First-principles data

Within hybrid DFT (HSE06), CuBS2 in I-42d (biaxial ε∥ = +1%, (110) plane) is found to have a theoretical minimum vertical band gap of 2.851 eV. As measured, unstrained CuBS2 (I-42d) has a band gap of 3.61 eV (powder, UV-Vis diffuse reflectance).

MgLaMn2Al in F222 was studied in HSE12s (remark: doubtful: this method may have relaxed the cell to another structure than the given one), where its largest on-site spin moment equals 4.705 μ_B.

Within r2SCAN+D3(BJ), Rh2Cl2I3Br in P1 is found to have an ω_max(Γ) of the simulation cell of 287.7 cm-1 and an E_mix (ref. RhClI2 and RhClBr2, both C2/m) of 2.256 meV atom⁻¹.

ZnS in P3m1 was studied in HSE06+BSE, where its refractive index at 589 nm including excitonic effects equals 2.551. Experimentally, ZnS (phase not stated) has a refractive index of 2.36 (optical region).

Pb3Se2Te in P-3m1 was studied in DFT (LDA), where its theoretical minimum vertical band gap equals 0.235 eV.

AlAsO4 in I-4 (biaxial ε∥ = +2%, (001) plane) was studied in hybrid DFT (HSE06), where its theoretical VBM–CBM gap equals 6.45 eV.

Within rVV10, Ni3SeO5 in R3 is found to have an average volume per atom of 13.1 Å³/atom.

Cu2SiO4 in I-42d ((001)-plane biaxial strain: +1.6%, cell clamped out of plane) was studied in hybrid DFT (HSE06) (remark: doubtful), where its theoretical VBM–CBM gap equals 2.56 eV.